When Zr2NbMo3 (R-3m) is calculated with GGA-PBEsol (remark: without LO-TO splitting), the highest zone-center phonon frequency is 329 cm-1.

We ran GGA-PBEsol on CuNb2S5O (P1) (+4.5% uniaxial strain along [010], other dimensions held) (remark: without LO-TO splitting) and found that its highest zone-center phonon frequency is 652 cm-1.

We ran GGA-PBEsol on CaRhN (calcium rhodium nitride) (P4_2/mmc) (remark: without LO-TO splitting) and found that its highest zone-center phonon frequency is 840 cm-1.

We ran r²SCAN on rutile VO2 (P42/mnm) (at 10 GPa) (remark: without LO-TO splitting) and found that its highest zone-center phonon frequency is 704 cm-1. Experiment gives VO2 (low-temperature phase, P21/c) at ambient pressure a highest zone-centre phonon of 710 cm⁻¹ (infrared-active, E perpendicular to a_m, infrared spectroscopy).

When CsHF2 (cesium hydrogen difluoride) (R-3m) is calculated with vdW-DF (remark: without LO-TO splitting), the highest zone-center phonon frequency is 1514 cm-1.

When Cu3Au-type VIr3 (pressurized to 6 GPa) is calculated with HSE (remark: without LO-TO splitting), the highest zone-center phonon frequency is 201 cm-1.

We ran GGA-PBEsol on FeSi (iron monosilicide) (Pm-3m) (remark: without LO-TO splitting) and found that its highest zone-center phonon frequency is 330 cm-1. Experiment gives FeSi (cubic B20, P213) a highest zone-centre phonon of 436 cm⁻¹ (Raman scattering).

When Pb3Sn2SeTe4 (R-3m) is calculated with DFT-LDA (remark: without LO-TO splitting), the highest zone-center phonon frequency is 138 cm-1.

When AlNiF6 (aluminum nickel fluoride) (R-3) is calculated with PET-OMat-S (machine-learned potential) (remark: without LO-TO splitting), the highest zone-center phonon frequency is 650 cm-1.

We ran r²SCAN on tetragonal strontium tungstate (-1.6% strain applied along the [110] axis) (remark: without LO-TO splitting) and found that its highest zone-center phonon frequency is 935 cm-1. When unstrained SrWO4 (I41/a) is measured, the highest zone-centre phonon is 921 cm⁻¹ (room-temperature Raman scattering).

We ran GGA-PBEsol on FeIr3 intermetallic (I4/mmm) (remark: without LO-TO splitting) and found that its highest zone-center phonon frequency is 217 cm-1.

We ran DFT-LDA on MgCd3S3Se (P3m1) (at 2 GPa) (remark: without LO-TO splitting) and found that its highest zone-center phonon frequency is 346 cm-1.

We ran r2SCAN+D4 on CdZn3Te4 (cadmium zinc telluride) (P-4m2) (remark: without LO-TO splitting) and found that its highest zone-center phonon frequency is 194 cm-1.

When BaPt2Sn2 intermetallic (I4/mmm) is calculated with SevenNet-l3i5 (machine-learned potential) (remark: without LO-TO splitting), the highest zone-center phonon frequency is 166 cm-1.

When SrMg2Sb2O8 (R-3) (constrained to the SrMg2P2O8 lattice) is calculated with GGA-PBEsol (remark: without LO-TO splitting), the highest zone-center phonon frequency is 835 cm-1.

We ran SOGGA on plattnerite (lead(IV) oxide) (-0.75% strain applied along the [100] axis) (remark: without LO-TO splitting) and found that its highest zone-center phonon frequency is 622 cm-1. In the lab, unstrained PbO2 (P42/mnm) shows a highest zone-centre phonon of 653 cm⁻¹ (Raman).